Computed values

hexagonal boron nitride, freestanding sheet, 3 layers | DFT-HSE06 | computed Eg (direct) 6.126 eV; vs experiment: BN (hexagonal (h-BN), P63/mmc): smallest direct gap = 6.45 eV (film, doped, 300 K, photocurrent excitation spectroscopy)
HfNb2Mo8(001) slab (C2/m), 6.9 Å film | DFT-r2SCAN | density of states N(E) averaged over approximately EF ± 0.2 eV 0.917 states/eV per atom
copper zinc tin sulfide (P-42c), Ge_Sn defect, 1 in 4 | DFT (LDA) (remark: doubtful: it includes the strain energy of another functional's geometry) | substitution energy E_sub 0.10 eV
barium hafnium sulfide (Cmmm), O_S defect (6-fold site), 1 in 18 | DFT-HSE06 | computed widest band gap in the vicinity of the Fermi level 2.095 eV | computed occupied-unoccupied gap 2.095 eV
K4MgCdSn2 (P-6m2) | PET-MAD-S 1.6 (machine-learned potential) | isotropic shear modulus μ (Hill approximation) 12.08 GPa | Young's modulus (Voigt–Reuss–Hill average) 28.35 GPa | c11 41.61 GPa | c12 8.67 GPa | c13 7.19 GPa | c33 15.36 GPa
CrGa2AlO6 (R3) | MS0 | largest on-site spin moment 2.829 Bohr magnetons
Co4Al3Si (R3) | PET-OMat-S (machine-learned potential) | mixing energy relative to CoSi and CoAl in the P213 structure -23.05 meV/atom
BaAu2O2 (I41/amd), neutral V_Au defect, 30-atom cell, from the pure elements | r²SCAN+D3(BJ)-ATM | E_form 0.96 eV
ZrCo4Au (F-43m), neutral Co-on-Au antisite, 24-atom cell | r²SCAN+rVV10 | density of states N(E) averaged over approximately EF ± 0.4 eV 0.977 states/eV per atom | degree of spin polarisation around EF -55.34 % | total spin moment per cell 26.44 Bohr magnetons | largest on-site spin moment 1.922 Bohr magnetons
ZrGa2Al3, (001) film, about 12 Å thick (on the ordered crystal's own axes), with In for the outermost Al | DFT-PBEsol | work function φ 4.01 eV
inverse perovskite Ba3PbO (Pm-3m) | r²SCAN+D3(BJ) | cell volume per atom 32.6 Å³/atom; vs experiment: volume = 32.54 Å³/atom (diffraction)
RuAsTe(001) slab (P21/c), 8.8 Å film | optB88-vdW | computed bandgap energy 0.00 eV
B19 TiAu (Pmma), (100) surface, 18.4 Å film | DFT-r2SCAN | average distance from each atom to its closest neighbor 2.798 Å | slab thickness d between the centres of the outermost atoms 16.14 Å | shortest interatomic distance d_min 2.757 Å
Nb2CoSi2 (C2/m) | DFT-r2SCAN | density of states N(E) averaged over approximately EF ± 0.4 eV 0.523 states/eV per atom
RbH2OF(010) slab (Pnma), 4.1 Å film | DFT-HSE06 (remark: doubtful: the cells may differ in a second way, such as a distortion that only some of them made, so their differences needn't come from the stated change) | computed bandgap energy 6.57 eV
triclinic bismuth tantalate, Hf_Bi defect (site 2 of 2), 1 in 4 | DFT-r2SCAN (remark: doubtful) | substitution energy E_sub -4.34 eV
Ca2AuGa(110) slab (P4/mmm), 5.0 Å film | mBEEF (remark: doubtful) | density of states N(E) averaged over approximately EF ± 0.2 eV 0.417 states/eV per atom
TiAu2 (I4/mmm), Pt_Ti defect, 1 in 9 | DFT-r2SCAN | substitution energy E_sub 2.04 eV
V6IrGe (Pm-3), Zn substituting for Ge, 1 in 4 | optB88-vdW | density of states N(E) averaged over approximately EF ± 0.4 eV 1.042 states/eV per atom
Zn2Cd2S3Se (Pmm2) | DFT-r2SCAN | isotropic shear modulus μ (Hill approximation) 23.70 GPa | Young's modulus (Voigt–Reuss–Hill average) 63.54 GPa | Poisson's ratio (Voigt–Reuss–Hill average) 0.341 | longitudinal sound velocity vl (polycrystalline) 4.523 km/s | aggregate shear-wave velocity VS 2.224 km/s | Debye temperature ΘD from the average sound velocity 261.5 K
MgSc2Ni (P4/mmm), (110) surface, 9.0 Å film | HSE12s | work function φ 3.34 eV
YRhAl5 (P4/mmm), neutral Al vacancy (12-fold site), 56-atom cell, from the pure elements | DFT-r2SCAN (remark: doubtful) | E_form 2.19 eV
sodium orthotitanate (P-1), neutral V_O defect (site 4 of 4), 36-atom cell | PBE0 | computed widest band gap in the vicinity of the Fermi level 2.931 eV | computed occupied-unoccupied gap 2.729 eV
Mg2Zn4S3Se3 (Cm), neutral S_Se defect (next to 4 Zn), 48-atom cell | DFT-HSE06 | mean outward displacement of first-shell atoms from the defect site -0.087 Å | maximum host-atom displacement 0.092 Å